Ge2SbTe5V (space group P3m1) by optB88-vdW → electronic DOS g(E_F) 0.504 states/eV per atom, spin polarisation near the Fermi level 92.31 %, largest local spin magnetic moment μ_spin 2.125 μB
FTl (space group Pm-3m) by PBEsol → mean electronic dielectric constant ε_∞ 5.942, directionally averaged long-wavelength refractive index 2.438, refractive index difference n_e − n_o 0.000 [measured: FTl (Pbcm): refractive index = 2.055 (at 589 nm)]
Ga2PAs (space group R3m), on the lattice of In2PAs by PET-OMat-S+D3(BJ) (machine-learned potential) → elastic constant C44 30.92 GPa, ν_H -0.038, polycrystalline P-wave velocity 4.085 km/s, isotropic aggregate V_S 2.941 km/s, Debye temperature (elastic) 315.4 K
Bi-II by LAK → DOS within ~0.4 eV of E_F 0.532 states/eV per atom
AlO4Ta (space group Cmc2_1) by PBE (remark: doubtful: it includes the strain energy of another functional's geometry) → ΔE_f -2.66 eV per atom
AuCu I, +2% equibiaxial strain in (001) by EAM (force field) → lowest zone-center optical phonon frequency (negative if imaginary) 150.4 1/cm
MoNbW (space group P3m1), 4 GPa by PW91 → computed E_gap 0.00 eV
ordered InP0.5As0.5 (space group I-42d), +0.5% uniaxial strain parallel to [001] by PBE → volume per atom 28.0 Å^3/atom
rodolicoite (FeO4P) by HSE03 (remark: not the ground state) → computed E_gap 3.75 eV
alpha-BrNTi (space group Pmmn), +0.75% equibiaxial strain in (001) by PBE+D3(BJ) → elastic strain energy 1.380 meV/atom, average in-plane normal stress (+ tensile, − compressive) 1.683 GPa
Heusler Co2GaMn by PW91 → DOS within ~0.2 eV of E_F 0.582 states/eV per atom, Fermi velocity averaged over the Fermi surface 1.936 10⁵ m/s, spin polarisation near the Fermi level 69.81 %, largest local spin magnetic moment μ_spin 2.700 μB [measured: ordered moment = 3 μB (L21, for Mn)]
SnSi7 (space group P-43m) by GFN1-xTB (tight binding) (remark: without LO-TO splitting) → highest Γ-point phonon frequency 437 1/cm
BaO6SrTi2 (space group Fm-3m), +1.5% equibiaxial strain in (001) by HSE06 → computed minimum direct band gap 3.103 eV [measured: BaO6SrTi2 (alloy, Pm-3m): smallest direct gap = 3.96 eV (film, optical transmittance)]
HfTi4C2N3 (space group Imm2), -2% biaxial strain in the (001) plane by PBE → volume per atom 10.0 Å^3/atom
CdPbSi2O7 (space group C2) by r²SCAN (remark: doubtful: it includes the strain energy of another functional's geometry) → ΔE_f -2.19 eV per atom
cubic BP by r2SCAN+D3(BJ)-ATM → computed E_gap 1.40 eV [measured: band gap = 2.2 eV (powder, optical spectroscopy)]
antiperovskite Mn3GaC (space group Pm-3m) by PBE → lattice parameter along the a axis 3.809 Å, density 7.408 g/cm3, average distance from each atom to its closest neighbor 2.062 Å [measured: a = 3.891 Å (polycrystal, X-ray diffraction)]
CdAs2O6 (space group P-31m) by HSE06@PBE → computed minimum direct band gap 4.285 eV
LaB6 (space group Pm-3m), +1.5% shear strain between [110] and [001] by PBE → lowest zone-center optical phonon frequency (negative if imaginary) 174.9 1/cm
Al3Eu2Ir (space group P6_3/mmc) by PBE+U → volume per atom 21.2 Å^3/atom
Hf2W (space group Cmmm), uniaxial ε_[010] = +2.4%, ε_⊥ = 0 by PBEsol → average distance from each atom to its closest neighbor 2.820 Å, min. W–1NN distance 2.642 Å, first-shell W bond distance (max.) 2.642 Å
CdGeHfO6Zn (space group R3), +1.5% equibiaxial strain in (0001) by PBE → volume per atom 11.6 Å^3/atom
AgAlCo (space group P3m1), +2.4% equibiaxial strain in (0001) by PBE → lattice parameter along the a axis 2.873 Å, unit-cell edge length c 6.282 Å, density 7.168 g/cm3, average distance from each atom to its closest neighbor 2.543 Å, min. Ag–1NN distance 2.768 Å, first-shell Ag bond distance (max.) 2.873 Å
SnGe2O6 (space group C222), on the lattice of SnSi2O6 by SCAN → electron effective mass m* 0.42 m_e